At the vdW-DF2 level, KLaNb2O6 (P4/mmm) shows an electronic DOS in a window of about ±0.2 eV centered on the Fermi energy of 0.309 states/eV per atom.
At the DFT-r2SCAN level, Ruddlesden-Popper Sr2HfO4 (I4/mmm) shows a computed lowest direct bandgap of 4.432 eV.
At the DFT (LDA) level, CsCl-type AgGd shows a formation energy of -0.31 eV per atom.
According to DFT-PBEsol, Gd2SeS (R-3m) (remark: doubtful) has an electronic DOS in a window of about ±0.2 eV centered on the Fermi energy of 0.702 states/eV per atom.
According to DFT-PBEsol, HgTlTe (Pnma) (remark: without LO-TO splitting) has a highest optical phonon frequency at Γ of 96 cm⁻¹.
At the MACE-MPA-0 (machine-learned potential) level, Ga2Al3As3Sb2 (R3m) shows a min. optical phonon freq. at Γ (imag. as negative) of 39.03 cm⁻¹.
At the GLLB-SC level, InGa2Al3P6 (Pm) (biaxially strained by +1% in the (010) plane) (remark: doubtful) shows an average electron effective mass of 0.40 m₀.
According to DFT-r2SCAN, GaAlO3 (R3c) (remark: doubtful: it includes the strain energy of another functional's geometry) has a formation energy of -2.72 eV per atom.
At the PET-OMAD-S+D3(BJ) (machine-learned potential) level, Ag3VO4 (C2/c) (-1.5% biaxial strain in the (001) plane) shows an energy relative to the unstrained structure of 1.303 meV per atom and an average in-plane stress (σxx + σyy)/2 (tensile > 0) of -1.041 GPa.
According to MACE-MPA-0 (machine-learned potential), hcp Ag (relaxed from hcp) has an average volume per atom of 18.0 Å3/atom. As measured, Ag (P63/mmc) has a volume of 17.81 Å³/atom (diffraction).
At the DFT-PBEsol level, a free-standing 2D crystal of ZrSe2 (uniaxial strain εyy = +6%, y in-plane and ⊥ shortest lattice vector) (remark: without LO-TO splitting) shows a highest optical phonon frequency at Γ of 243 cm⁻¹.
According to DFT (LDA), TiSn3Te8 (P-3m1) has an electronic DOS in a window of about ±0.4 eV centered on the Fermi energy of 0.631 states/eV per atom.
According to DFT-HSE06, Sr3Ti2RuO9 (P4/mmm) (remark: doubtful: the run may have ended in a false, metastable or unconverged electronic or spin state) has a maximum local spin moment of 0.094 μ_B.
At the MACE-MPA-0 (machine-learned potential) level, Rb2Ca2AsSb (P4mm) shows a min. optical phonon freq. at Γ (imag. as negative) of 49.39 cm⁻¹.
According to DFT-PBEsol, L12 ThRh3 has an electronic DOS in a window of about ±0.2 eV centered on the Fermi energy of 0.853 states/eV per atom, a mean Fermi speed of 4.571 10⁵ m/s, a Voigt–Reuss–Hill shear modulus of 86.78 GPa, an isotropic Young's modulus in the Voigt–Reuss–Hill (VRH) scheme of 226.8 GPa, an elastic stiffness coefficient c11 of 293.8 GPa and an elastic stiffness coefficient c12 of 145.9 GPa.
At the DFT-PBE level, TaVO5 (Pm) (pressure: 12 GPa) shows a computed bandgap energy of 1.39 eV.
At the DFT-PBEsol level, KLaHfTiO6 (F-43m) (remark: doubtful) shows an average electron effective mass of 0.60 m₀.
According to DFT-PBEsol, In2Ga2AlAs5 (R3m) has a ρ of 5.132 g/cm3, a ⟨dNN⟩ of 2.488 Å, a unit-cell parameter a of 4.129 Å, a lattice parameter c of 50.67 Å and a mean As-site bond distance (CN = 4) of 2.532 Å.
At the BLYP level, NiWO4 (P2/c) (ε_[100] = -1.2%, uniaxial) shows a maximum local spin moment of 1.551 μ_B. Measurements on unstrained NiWO4 (P2/c) find an ordered moment of 2.25 μB (single crystal, for Ni, single-crystal neutron diffraction).
According to MACE-MPA-0 (machine-learned potential), ThP2C (R-3m) has an average volume per atom of 16.7 Å3/atom.
According to EAM (force field), FeCo2Ni (P4/mmm) (biaxially strained by +2.4% in the (001) plane) has an energy relative to the unstrained structure of 2.501 meV per atom and an average in-plane stress (σxx + σyy)/2 (tensile > 0) of 1.104 GPa.
According to PET-OMat-S (machine-learned potential), Ti5C2N3 (C2/m) (+0.5% biaxial strain in the (001) plane) has an average volume per atom of 9.9 Å3/atom.
According to DFT-r2SCAN, BaSrTiNbO6 (F-43m) has a computed bandgap energy of 0.00 eV.
At the DFT-PBE level, ScGaAl2O6 (P-3m1) (at the lattice parameters of ScInAl2O6) (remark: without LO-TO splitting) shows a highest optical phonon frequency at Γ of 693 cm⁻¹.
At the WC level, rock-salt CaS (Fm-3m) shows a computed lowest direct bandgap of 3.487 eV. Experimentally, it has a smallest direct gap of 5.3 eV.
At the MACE-MPA-0+D3(BJ) (machine-learned potential) level, Sc2InGaO6 (P-3m1) shows a K0 of 155 GPa.
According to optB88-vdW, Li4AuCuSb2 (R3m) (biaxially strained by +1% in the (0001) plane) has an energy relative to the unstrained structure of 1.371 meV per atom and an average in-plane stress (σxx + σyy)/2 (tensile > 0) of 1.260 GPa.
According to PBE+U, Sr5MoV4O15 (C2/m) has a maximum local spin moment of 1.730 μ_B.
According to BLYP, RuIrGeSi (P21) has an average volume per atom of 16.0 Å3/atom.
According to DFT-PBEsol, ordered NiSi0.25Ge0.75 (Pm) has a formation energy of -0.42 eV per atom.
At the GW (G₀W₀@PBEsol) level, marcasite-type RuAs2 (Pnnm) (+3% biaxial strain in the (001) plane) shows a computed lowest direct bandgap of 0.954 eV.
At the SCAN level, WRh (P-6m2) shows an electronic DOS in a window of about ±0.2 eV centered on the Fermi energy of 0.779 states/eV per atom and a mean Fermi speed of 5.273 10⁵ m/s.